First-principles data

When a (001) slab of AuCu5 (t_film ≈ 13 Å, surface ∥ parent {111}_cubic) is calculated with DFT-LDA, the density of states within about 0.2 eV of the Fermi energy is 0.303 states/eV per atom.
When InGaAl2O6 (Cm, monoclinic) is calculated with GGA-PBE, the volume per atom is 11.2 Å3/atom.
When the point defect Bi_Pb (next to 6 Se) in Pb4Se3S (Pm-3m, cubic) (1 out of 16) is calculated with GGA-PBEsol, the lattice parameter along the a axis is 6.045 Å, the avg. dopant–NN distance (6 neighbors) is 2.972 Å and the change in cell volume per atom is -0.193 %.
We ran RPBE on a (111) film of Fe3Ga (about 8 Å thick, with Pt for the outermost Fe) and found that its density of states within about 0.2 eV of the Fermi energy is 0.679 states/eV per atom, its spin polarization ratio near the Fermi energy is -39.07 % and its maximum local spin moment is 2.611 μ_B.
When the (11-20) surface of TaCu (P-6m2) (5.6 Å film) is calculated with GGA-PBE, the average nearest-neighbor distance is 2.593 Å, the film thickness (nucleus to nucleus) is 3.861 Å and the minimum distance between any two atoms is 2.516 Å.
We ran PBE+D3(BJ) on the (010) surface plane of Ba2CuO3 (Immm, orthorhombic) (4.1 Å thin film) and found that its E_vac − EF is 2.91 eV.
When the (110) surface of zinc-blende GaAs (F-43m) (4.0 Å film) is calculated with PBE+D3(BJ), the E_vac − E_CBM is 3.67 eV. When it is measured, the electron affinity is 4.07 eV (single crystal, (110) face, photoelectric threshold minus gap).
When Pt4NiSi5 (P3m1, trigonal) is calculated with LAK, the density of states within about 0.4 eV of the Fermi energy is 0.345 states/eV per atom.
When the point defect W_Zr in ZrN (zirconium(III) nitride) (I4/mmm, tetragonal) (biaxial ε∥ = -0.75% on (001), doping level 1/16) is calculated with DFT-LDA (remark: doubtful: it includes the strain energy of another functional's geometry), the substitution energy E_sub is 4.02 eV.
We ran GGA-PBEsol on the (110) surface of Ta2RuCo (P4/mmm) (8.5 Å film) and found that its density of states within about 0.2 eV of the Fermi energy is 0.929 states/eV per atom.
We ran PBE+D3(BJ) on a 2D form of NbWS4 (Cm, monoclinic) (1-layer) and found that its average nearest-neighbor distance is 2.422 Å, its thickness excluding van der Waals radii is 3.149 Å, its lattice parameter along the a axis is 3.243 Å and its lattice parameter b is 5.629 Å.
We ran GGA-PBEsol on the point defect Sb_Mg in cubic perovskite potassium trifluoromagnesate (1 out of 8) and found that its total magnetic moment per cell is 0.999 μ_B and its maximum local spin moment is 0.307 μ_B.
We ran GGA-PBE on the (11-20) surface of Ga2AlSb3 (P3m1) (4.4 Å film) and found that its calculated min. direct gap is 1.301 eV.
When MgSn2GeO4 (Pm, monoclinic) is calculated with r²SCAN, the average electron effective mass is 0.40 mₑ.
We ran PBE0@PBE on a 2D form of 1T-hafnium(IV) sulfide (P-3m1, trigonal) (3L) and found that its calculated energy band gap is 2.66 eV. As measured, bulk HfS2 (P-3m1) has a band gap of 2.02 eV (300 K, transmittance and thermoreflectance).
When the (0001) surface plane of β-trisilicon tetranitride (P6_3/m, hexagonal) (7.3 Å thin film) is calculated with DFT-LDA (remark: doubtful: it includes the strain energy of another functional's geometry), the E_surf is 3.06 J m-2. In experiments on Si3N4 (phase not stated), the mean surface energy is 1.8 J/m² (clean powder).
We ran WC on the (110) surface plane of Ni2GaAl (Fm-3m, cubic) (4.1 Å thin film) and found that its E_vac − EF is 4.71 eV.
We ran GGA-PBE on Ba2Sn (Pnma, orthorhombic) and found that its formation energy per atom is -0.61 eV/atom.
When Cs2PdI2Br4 (I4/mmm, tetragonal) is calculated with r²SCAN, the lattice parameter along the a axis is 8.567 Å, the c lattice constant is 9.017 Å, the theoretical density is 4.745 g cm⁻³, the average nearest-neighbor distance is 2.851 Å and the average nearest-neighbor distance around Cs (CN = 8) is 3.818 Å. In the lab, it shows a = 8.49, c = 9.085 Å (diffraction).
When the (100) surface plane of RuNi (C2/m, monoclinic) (16.7 Å thin film) is calculated with DFT-LDA, the average nearest-neighbor distance is 2.503 Å, the film thickness (nucleus to nucleus) is 14.59 Å and the minimum distance between any two atoms is 2.499 Å.
When germanium-I is calculated with PET-OMat-S (machine-learned potential), the K0 is 56 GPa. In the lab, it shows a bulk modulus of 77.2 GPa (diamond, 298 K).
When zincblende gallium mononitride is calculated with DFT-LDA, the lattice parameter along the a axis is 4.461 Å, the theoretical density is 6.266 g cm⁻³, the average nearest-neighbor distance is 1.932 Å and the minimum distance between any two atoms is 1.932 Å. Measurements on it find a = 4.52 Å (β) and a density of 6.095 g/cm³ (zincblende).
When PdNiGe (P4/nmm, tetragonal) is calculated with GGA-PBE, the density of states within about 0.4 eV of the Fermi energy is 0.227 states/eV per atom.
When BaAg2HfO4 (C2/m, monoclinic) is calculated with GGA-PBEsol, the formation energy per atom is -2.02 eV/atom.
When the point defect Cd_In (site 2 of 2) in Sc2In2AlGaN6 (Pmm2, orthorhombic) (1 out of 4) is calculated with AM05 (remark: doubtful: it includes the strain energy of another functional's geometry), the substitution energy E_sub is 1.33 eV.
When HfZr2Sn3N8 (C2/m, monoclinic) is calculated with SCAN, the harmonic average of the effective mass of holes over crystal directions is 0.433 mₑ.
When the point defect Ge_Ga (site 1 of 2) in defect chalcopyrite mercury gallium telluride (1 out of 10) is calculated with PET-MAD-S 1.6 (machine-learned potential), the substitution energy E_sub is 1.14 eV.
We ran Stillinger-Weber (force field) on Cd4Te3S (P-43m, cubic) and found that its shear modulus (VRH average) is 23.25 GPa, its modulus of elasticity (Hill average) is 59.79 GPa, its E_mix (ref. CdTe and CdS, both F-43m) is 23.63 meV per atom, its Poisson's ratio (Voigt–Reuss–Hill average) is 0.286, its speed of sound (longitudinal, polycrystalline) is 3.689 km s⁻¹ and its polycrystalline shear wave velocity is 2.021 km s⁻¹.
When Cd substituting for Al in delafossite CuAlO2 (R-3m) (1 in 7) is calculated with PET-OMat-S (machine-learned potential), the substitution energy E_sub is 6.08 eV.
When half-Heusler LuAuSn is calculated with GGA-PBE, the density of states within about 0.2 eV of the Fermi energy is 0.069 states/eV per atom.
We ran HSE06@PBE on AgO4I (I-42m) and found that its calculated min. direct gap is 2.889 eV.
We ran GGA-PBE on Sn2GeC2Si7 (Cm) and found that its formation energy per atom is 0.43 eV/atom.